C13H9BrN2O2S (P21/c): calculated and measured properties

Volume. Calculations give 10.79 Å³/atom with r²SCAN+D3(BJ), 10.92 Å³/atom with r²SCAN+D3(BJ)-ATM, 11.23 Å³/atom with HSE06+D3 and 10.74 Å³/atom with rVV10. Experiment gives 11.37 Å³/atom (294 K, diffraction).